At the r²SCAN level, Zr₇C₆ [C2/m] shows a bulk elastic modulus of 194 GPa. According to GGA-PBEsol, AlCa₄Si₃ [Imm2] has a bulk elastic modulus of 51 GPa. According to r²SCAN, cubic rubidium magnesium trifluoride has a bulk elastic modulus of 77 GPa. According to r²SCAN, Na14Cd3Sb4O20 [P1] has a bulk elastic modulus of 83 GPa. According to r²SCAN, Li2Ca4SiTe3 [Pmmn] has a bulk elastic modulus of 37 GPa. At the r²SCAN level, Cs2PdSi5S12 [I4/mcm] shows a bulk elastic modulus of 12 GPa. At the r²SCAN level, Ni₂Co₂Fe [Cmmm] shows a bulk elastic modulus of 209 GPa. According to r²SCAN, ThGeO [Cmcm] has a bulk elastic modulus of 126 GPa. According to r²SCAN+rVV10, IrGd₅Sb₄ [I4/m] has a bulk elastic modulus of 69 GPa. According to r²SCAN, VNbZr₂Si₂ [P-4m2] has a bulk elastic modulus of 159 GPa. At the r²SCAN level, Zr₃Cd₂O₈ [C2/m] shows a bulk elastic modulus of 124 GPa. According to r²SCAN+U, NiBi₂O₆ [P321] has a bulk elastic modulus of 156 GPa. At the r²SCAN level, IrRhGe [Pnma] shows a bulk elastic modulus of 236 GPa. According to r²SCAN, Sr3CoN3 [P63/m] has a bulk elastic modulus of 62 GPa. According to r²SCAN+U, tungstia [R3c] has a bulk elastic modulus of 45 GPa. When WO3 (P21/c) is measured, the bulk modulus is 27 GPa. According to r²SCAN, TaTi₂CN₂ [I4/mmm] has a bulk elastic modulus of 308 GPa. According to r²SCAN, Tl₅Ti₁₂C₈ [P-6m2] has a bulk elastic modulus of 149 GPa. According to r²SCAN+D4, HgAs₂O₆ [P-31m] has a bulk elastic modulus of 151 GPa. According to r²SCAN, Ta3SnC2 [P63/mmc] has a bulk elastic modulus of 223 GPa. According to r²SCAN+rVV10, downeyite (selenious anhydride) has a bulk elastic modulus of 32 GPa. At the r²SCAN level, LiSiBO₄ [I-4] shows a bulk elastic modulus of 102 GPa. At the r²SCAN level, AlScMg₂O₅ [R3m] shows a bulk elastic modulus of 166 GPa. According to r²SCAN, 1T-Sc₂CCl₂ has a bulk elastic modulus of 35 GPa. According to r²SCAN+rVV10, Zn₈Cd₇GdAsTe₇Se₈ [Cm] has a bulk elastic modulus of 45 GPa. At the r²SCAN level, CrFeCa₆N₆ [R3] shows a bulk elastic modulus of 83 GPa. At the r²SCAN level, Al₄BeB₂O₁₀ [P2₁/c] shows a bulk elastic modulus of 238 GPa. At the r²SCAN level, PtN2 [Pa-3] shows a bulk elastic modulus of 321 GPa. As measured, it has a bulk modulus of 354 GPa (X-ray equation of state). At the r²SCAN level, Ba₃V₆O₁₉ [P1] shows a bulk elastic modulus of 54 GPa. At the r²SCAN level, corundum-type Nb₂Mg₄O₉ shows a bulk elastic modulus of 160 GPa. According to r²SCAN, SnCdSe₂ [Pnma] has a bulk elastic modulus of 28 GPa. At the r²SCAN level, Cu₇S₄ [P1] shows a bulk elastic modulus of 74 GPa. At the r²SCAN level, La4FeIr5 [Pbam] shows a bulk elastic modulus of 119 GPa.